HSE06+D3 run on C10H4N4S4 (space group P2_1/c) finished: cell volume per atom = 13.5 Å³/atom [experiment: volume 13.06 Å³/atom (291 K, diffraction)]
v2-sregTM run on MgMnRu2 (space group R-3m) finished: net magnetization = 0.00 μ_B/atom